Calculated properties

Hg2SO4 (space group P2/c), +1.2% biaxial strain in the (001) plane; HSE06@PBE; calculated energy gap 2.95 eV
CoMnNi3Pt4 (space group Imm2, #44), +3% (001) biaxial strain; GGA-PBEsol; calculated energy gap 0.00 eV
Cd5PbS6 (space group P3m1, #156); HSE06; calculated energy gap 2.13 eV
HfNbS4 (space group P-3m1, #164), uniaxially strained by +2.4% along [1-100], zero transverse strain; HISS; calculated energy gap 0.00 eV
MnO (space group Cm, #8), external pressure of 6 GPa; GGA-PBEsol (remark: doubtful: the gap is so narrow that the bands may be crossed or inverted); calculated energy gap 0.09 eV [observed: MnO (Fm-3m) at ambient pressure: band gap = 3.7 eV]
Co4In3Li (space group P4/mmm, #123); r²SCAN; calculated energy gap 0.00 eV
HfO8SiSn2 (space group Pmmm, #47); GGA-PBEsol; calculated energy gap 1.76 eV
Ag13In3 (space group Amm2), +2% uniaxial strain along [100], other dimensions held; r2SCAN+SOC; calculated energy gap 0.00 eV
Nb3Pd4Si4 (space group Immm), on the lattice of Zr3Pd4Si4; HSE06; calculated energy gap 0.00 eV
ordered In0.25Ga0.75N (space group R3m, #160); HSE06; calculated energy gap 1.75 eV [observed: In0.25Ga0.75N (alloy, P63mc): band gap = 2.55 eV (film, 105 nm, 295 K, optical transmission)]
ClF6Rb (space group R-3m, #166), fixed KClF6 cell; DD-RSH-CAM; calculated energy gap 7.06 eV
C5H12Cl2N2Pd (space group P2_12_12_1, #19), external pressure of 4.5 GPa; LDA; calculated energy gap 2.04 eV
InAlPSb (space group P21/m), -1% biaxial strain in the (001) plane; HSE12s; calculated energy gap 0.00 eV
Ge4Nb2TiZr3 (space group Amm2, #38), +2.25% shear deformation between [001] and [010]; r2SCAN+SOC; calculated energy gap 0.00 eV
C32H34N2O2S2 (space group P-1, #2), external pressure of 4.5 GPa; DD-PBE0; calculated energy gap 1.93 eV
C6H8N2O2 (space group P2_1/c, #14), external pressure of 4 GPa; rVV10; calculated energy gap 1.89 eV